Compound & Space group & Case & Theory & Bulk modulus [GPa] & measured \\
\hline
NiSi2 & Fm-3m, No. 225 & - & r2SCAN & 163 & - \\
Li7Mg & P-6m2, No. 187 & - & PBEsol & 16 & - \\
Zr4Co4Sb3As & P-43m, No. 215 & - & PBE & 138 & - \\
InGaAl2Sb4 & R3m, No. 160 & - & SevenNet-l3i5 (machine-learned potential) & 38 & - \\
fcc Ni & - & - & PBEsol & 226 & bulk modulus 186 GPa (fcc) \\
epsilon-FeSi & - & - & PET-MAD-S 1.6 (machine-learned potential) & 216 & bulk modulus 160 GPa (B20, powder, neutron diffraction) \\
Mg3SSe2 & I-4m2, No. 119 & - & MACE-MPA-0 (machine-learned potential) & 51 & - \\
Sn2CGe & P3m1, No. 156 & - & PET-OMat-S (machine-learned potential) & 62 & - \\
wurtzite InP & P63mc & - & GFN1-xTB (tight binding) & 68 & InP (zincblende, F-43m): bulk modulus 71.1 GPa (single crystal, 300 K, from measured elastic constants, ultrasonic wave velocities) \\
SnSiO4 & F-43m, No. 216 & - & PET-MAD-S 1.6+D3(BJ) (machine-learned potential) & 123 & - \\
Zn6S4SeTe & P3m1 & - & SevenNet-0 (machine-learned potential) & 63 & - \\
cubic Laves phase NaAu2 & - & at 2.5 GPa & PBE & 86 & - \\